Simulation summary

According to GGA-PBE, YSc4N5 (Immm) (+1.5% biaxial strain in the (001) plane) has a longest distance from N to its first shell of neighbours of 2.384 Å and a strain normal to the (001) plane of -0.659 %.

At the GGA-PBE level, Fe5Pd3Pt2 (R-3m) shows a volume of 14.3 Å³/atom.

According to AM05, orthorhombic NiRb2Te2 (Immm) ([100], [010] shear strain component = +4.5%) has an energy relative to the unstrained cell of 3.068 meV/atom and a shear stress of 0.645 GPa.

At the MACE-MPA-0 (machine-learned potential) level, Li4Ag2ZnGa (R3m) shows a formation energy of -0.27 eV/atom.

At the MACE-MPA-0 (machine-learned potential) level, tetragonal Co2CuMnNi2Pt2 (P4/mmm) shows a formation energy of -0.06 eV/atom.

According to GGA-PBEsol, tetragonal Mg4SeTe3 (P-4m2) (ε_biax = +1.5% in the (100) plane, all other strains zero) has a calculated band gap of 1.96 eV.

At the GGA-PBE level, orthorhombic Al4AsP3 (Amm2) shows a formation energy of -0.59 eV/atom.

According to GGA-PBEsol, cubic bismuth scandate (BiScO3) (Pm-3m) has a volume of 13.0 Å³/atom. Experiment gives BiScO3 (C2) a volume of 13.73 Å³/atom (diffraction).